First-principles data

hexagonal ordered Mg0.5Zn0.5Se in No. 186; PBEsol+D3(BJ); electron effective mass m* 0.13 m_0
Hf4Pt3NiGe4 in R3m; GGA-PBEsol; mean atomic volume 18.4 Å3/atom
MnP-type nickel monosilicide, (001) in-plane biaxial strain of +1%; GGA-PBE; mean atomic volume 12.4 Å3/atom [experiment: unstrained NiSi (Pnma): volume 12.15 Å³/atom (diffraction)]
orthorhombic Pb3ZrTi2O9 (lead zirconium titanium oxide) in No. 35, at a pressure of 5 GPa; PET-OMAD-S (machine-learned potential); mean atomic volume 12.7 Å3/atom